DFT results

Experiment gives Li2CuO2 (Immm) a volume of 9.80 Å³/atom (diffraction).
Q: What does LDA give for lithium cuprate (Immm, No. 71)?
A: The cell volume per atom is 9.3 Å3/atom.

Q: What does r²SCAN give for ScMn6Sn6 (P6/mmm, No. 191) ((10-11)-layered antiferromagnetic order)?
A: The magnetic moment is 0.00 μ_B/atom.

Q: What does HSE06@PBE give for CdSnO2 (P4mm) (at 2 GPa)?
A: The calculated direct band gap is 1.590 eV.

Q: What does PBEsol give for ThZr2O6 (C2/m, No. 12) (same cell size and shape as ThTi2O6)?
A: The lowest zone-center optical phonon frequency (negative if imaginary) is -112.9 cm⁻¹, the average high-frequency dielectric constant is 4.712 and the directionally averaged long-wavelength refractive index is 2.171.

Task: estimate the PBE+D3 result for α-sodium aluminate (remark: doubtful).
Answer: hole effective mass (harmonic mean over directions) 1.032 m_e

Q: What does LDA give for Ga8P2As3Sb3 (P3m1)?
A: The formation enthalpy is -0.21 eV per atom.

In experiments on Cs2LiYCl6 (Fm-3m), the density is 3.31 g/cm³.
Task: estimate the r²SCAN result for CLYC (P4/mmm, No. 123) (P4/mmm site ordering, fraction of unlike pairs = 67%).
Answer: density 3.242 g/cm^3 and nearest-neighbor distance averaged over all atoms 2.840 Å

Q: What does PET-MAD-S 1.6 (machine-learned potential) give for BaCd2Sb2 (P-3m1, No. 164) (same cell size and shape as BaCd2As2)?
A: The B0 is 79 GPa.

When MgO (rocksalt, Fm-3m) is measured, the highest zone-centre phonon is 401 cm⁻¹ (powder, IR absorption).
Q: What does PBEsol give for magnesium oxide (F-43m, No. 216) (remark: without LO-TO splitting)?
A: The highest phonon wavenumber at q = 0 (without LO–TO splitting) is 499 cm⁻¹.

Q: What does PBEsol give for ordered W0.5Mo0.5O3 (P21, No. 4)?
A: The calculated electronic band gap is 1.31 eV.

Task: estimate the LDA result for hafnium nitride (P63/mmc, No. 194).
Answer: D(E) averaged from about 0.2 eV below to about 0.2 eV above EF 0.251 states/eV per atom

Q: What does rev-vdW-DF2 give for ordered W0.5Mo0.5Te2 (P-3m1, No. 164) ((0001)-plane biaxial strain: +0.8%)?
A: The calculated direct band gap is 0.851 eV.

Task: estimate the PBE result for ordered Hf0.5Zr0.5GeO4 (Amm2, No. 38) (same cell size and shape as HfZrTi2O8).
Answer: electron effective mass m* 0.23 m_e

Q: What does PBE give for Sn2GeSeTe2 (P-3m1, No. 164)?
A: The lowest zone-center optical phonon frequency (negative if imaginary) is -59.25 cm⁻¹.

Q: What does PBEsol give for MnZnTe2 (R3m, No. 160) (remark: not the ground state)?
A: The D(E) averaged from about 0.2 eV below to about 0.2 eV above EF is 0.292 states/eV per atom, the average Fermi velocity is 2.258 10⁵ m/s, the spin polarization near the Fermi level is -37.77 % and the max. atomic spin moment ms is 4.035 μB.

Q: What does PW91 give for TiS (P63/mmc) (+1.5% biaxial strain in the (0001) plane)?
A: The calculated electronic band gap is 0.00 eV.

Task: estimate the PBE result for BiBPAs (R3m, No. 160) (remark: doubtful: it includes the strain energy of another functional's geometry).
Answer: formation enthalpy 0.32 eV per atom

Q: What does PET-OMAD-S (machine-learned potential) give for ordered GaP0.25As0.5Sb0.25 (Pmm2, No. 25)?
A: The cell volume per atom is 23.3 Å3/atom.

Task: estimate the Stillinger-Weber (force field) result for Cd3Hg3S5Se (P3m1, No. 156) ((0001)-plane biaxial strain: -1%).
Answer: total energy per atom referenced to zero strain 1.943 meV per atom and mean in-plane stress σ∥ (positive = tensile) -1.244 GPa

Q: What does LDA give for TiTaWMo (Cmm2, No. 35) ((010)-plane biaxial strain: +1.6%)?
A: The lattice constant a is 3.218 Å, the cell length b is 4.444 Å, the c is 8.901 Å, the density is 13.27 g/cm^3, the nearest-neighbor distance averaged over all atoms is 2.713 Å and the shortest Ta nearest-neighbour distance is 2.743 Å.

In experiments on Si2N2O (Cmc21), a = 8.843, b = 5.473, c = 4.835 Å (on the paper's own axes) and the density is 2.84 g/cm³ (sinoite, calculated density).
Task: estimate the PBEsol result for sinoite (disilicon dinitride oxide).
Answer: lattice constant a 8.931 Å, cell length b 5.521 Å, c 4.868 Å, density 2.773 g/cm^3, nearest-neighbor distance averaged over all atoms 1.671 Å and shortest O nearest-neighbour distance 1.633 Å

Task: estimate the PBEsol result for ordered PbHf0.5Ti0.5O3 (R3m, No. 160) (remark: without LO-TO splitting).
Answer: highest phonon wavenumber at q = 0 (without LO–TO splitting) 802 cm⁻¹

Q: What does PBE give for In2GeHfO7 (Cm, No. 8) (remark: doubtful)?
A: The hole effective mass (harmonic mean over directions) is 3.745 m_e.

Task: estimate the GFN1-xTB (tight binding) result for Bi5SbTe6 (P3m1).
Answer: cell volume per atom 30.8 Å3/atom

Task: estimate the HSE06@PBE result for a 2D sheet of ordered Al0.625Ga0.375Te0.5Se0.5.
Answer: calculated electronic band gap 1.92 eV

Task: estimate the PBE+D4 result for In2GaSb3 (Imm2) (+1.6% uniaxial strain along [010], other dimensions held).
Answer: calculated electronic band gap 0.00 eV

Measurements on PtBi2 (Pa-3) find a volume of 25.09 Å³/atom (diffraction).
Q: What does MACE-MPA-0 (machine-learned potential) give for platinum dibismuthide (P31m, No. 157)?
A: The cell volume per atom is 27.2 Å3/atom.

Task: estimate the MACE-MPA-0+D3(BJ) (machine-learned potential) result for Li2LuCl5 (I4/m, No. 87) (uniaxial [110] strain of -2.25%, laterally clamped).
Answer: total energy per atom referenced to zero strain 1.345 meV per atom and applied uniaxial stress (σ > 0 for tension) -0.822 GPa

Q: What does r²SCAN+D3(BJ) give for selenium (P3121, No. 152) ((0001)-plane biaxial strain: -1.5%) (remark: doubtful: it relaxed to a cell whose proportions differ from the given one's by over 8%)?
A: The total energy per atom referenced to zero strain is 1.062 meV per atom and the mean in-plane stress σ∥ (positive = tensile) is -0.326 GPa.

Q: What does PET-OMat-S (machine-learned potential) give for a sheet of TaSnS4?
A: The formation enthalpy is -0.69 eV per atom.

Task: estimate the rev-vdW-DF2 result for WCrO6 (P21/m, No. 11) ((001)-plane biaxial strain: +1%).
Answer: electron effective mass m* 1.27 m_e

Q: What does PBE+D3(BJ) give for Mg2SnGeO6 (R3)?
A: The hole effective mass (harmonic mean over directions) is 2.124 m_e.